γ-Sr2GeSe4: theory against experiment

Volume. Experiment gives 28.70 Å³/atom (diffraction). Calculations give 30.11 Å³/atom with SevenNet-0 (machine-learned potential), 29.44 Å³/atom with r²SCAN, 28.73 Å³/atom with r2SCAN+rVV10, 28.15 Å³/atom with PET-OMAD-S (machine-learned potential), 30.04 Å³/atom with GGA-PBE, 28.18 Å³/atom with GGA-PBEsol, 26.75 Å³/atom with PBEsol+D3(BJ) and 28.33 Å³/atom with HSEsol.

Band gap. Measurements give 2.0 eV (optical). Calculations give 1.82 eV with optB88-vdW, 3.09 eV with DD-r2SCANH with spin-orbit coupling, 2.13 eV with r2SCAN+SOC, 2.12 eV with r2SCAN+rVV10, 1.52 eV with PBEsol+D3(BJ), 1.66 eV with GGA-PBEsol, 2.75 eV with HSE06, 2.18 eV with r²SCAN, 3.33 eV with GW (G₀W₀@r2SCAN), 3.23 eV with an optimally tuned hybrid with spin-orbit coupling, 1.75 eV with GGA-PBE, 2.48 eV with LAK, 1.70 eV with LDA and 2.70 eV with HSEsol.

Density. In the lab it is 4.66 g/cm³ (orthorhombic, calculated from lattice parameters). Calculations give 4.72 g/cm³ with HSEsol, 4.66 g/cm³ with r2SCAN+rVV10, 4.74 g/cm³ with GGA-PBEsol, 4.45 g/cm³ with GGA-PBE and 4.54 g/cm³ with r²SCAN.